hybrid DFT (HSE06) predicts that strontium lead vanadium oxide (SrPbV2O8) in P-3, No. 147 has a computed energy gap of 3.9 eV.
hybrid DFT (HSE06) gives LiLa2CuO2Te2 in P-4m2, No. 115 a computed energy gap of 2.6 eV.
r²SCAN+D3(BJ) predicts that CaPS3 in R-3 has a computed energy gap of 3.1 eV.
evGW0@PBEsol predicts that Au3TaSeTe3 in R3m, No. 160 has a computed energy gap of 1.4 eV.
hybrid DFT (HSE06) gives delafossite CuAlO2 in R-3m, No. 166 ((11-20) biaxial strain, ε = -3%) a computed energy gap of 3.7 eV.
GW (G0W0 from PBE) gives CsHO in Cmc21, No. 36 ((001) biaxial strain, ε = -3%) a computed energy gap of 6.1 eV.
CAM-B3LYP predicts that gold thallium bromide (AuTlBr4) in C2/m, No. 12 ((010) biaxial strain, ε = -1.5%) has a computed energy gap of 4.0 eV.
HSE12s predicts that ScZr4Zn intermetallic in Cmmm, No. 65 (lattice fixed to that of ScZr4Mg) has a computed energy gap of 0.0 eV.
M05-2X gives Sc3BiSeTe5 in Cm, No. 8 (biaxially strained by +2% in the (100) plane, cell otherwise fixed) a computed energy gap of 3.6 eV.
DFT (PBEsol) gives VMnFeSn in F-43m (on the lattice of TaMnFeSn) a computed energy gap of 0.0 eV.
DFT (PBEsol) gives Na3Cl2Br in P-3m1, No. 164 a computed energy gap of 4.2 eV.
evGW@r²SCAN predicts that La2NbAsO8 in I-4m2, No. 119 (biaxially strained by +2% in the (100) plane, cell otherwise fixed) has a computed energy gap of 7.6 eV.
mBJ gives Mg2SnGeN4 in Pmn21, No. 31 a computed energy gap of 2.7 eV.
HISS predicts that Mg2SnPbS2Se2 in Cm has a computed energy gap of 1.8 eV.
rVV10 gives SnCdSeTe in Pmc21, No. 26 a computed energy gap of 0.0 eV.
HISS+SOC predicts that NiTeSe4 in P-1 has a computed energy gap of 0.0 eV.
GLLB-SC gives CuAlTe2 in I-42d a computed energy gap of 2.4 eV. When it is measured, the band gap is 2.06 eV (chalcopyrite, 300 K).
HSE12s predicts that SrLaAu2P2 in P-3m1 has a computed energy gap of 0.0 eV.
hybrid DFT (HSE06) predicts that lithium bromide (LiBr2) in P-1, No. 2 has a computed energy gap of 3.1 eV.
DFT (LDA) gives HfZr3CN3 in Pm-3m, No. 221 a computed energy gap of 0.0 eV.
r²SCAN+rVV10 gives NaLiBe2Sb2 in P-3m1 (on the lattice of NaLiBe2As2) a computed energy gap of 0.0 eV.
HSE03 predicts that Ta3NbAs4S4 in Pm has a computed energy gap of 0.0 eV.
hybrid DFT (HSE06) predicts that Sr2Cr3As2O2 in I-4m2, No. 119 ((001) biaxial strain, ε = -3%) has a computed energy gap of 0.0 eV.
DFT (PBEsol) predicts that 3R-AgAlO2 has a computed energy gap of 1.5 eV. When AgAlO2 (R-3m) is measured, the optical gap is 3.6 eV (powder, diffuse reflectance).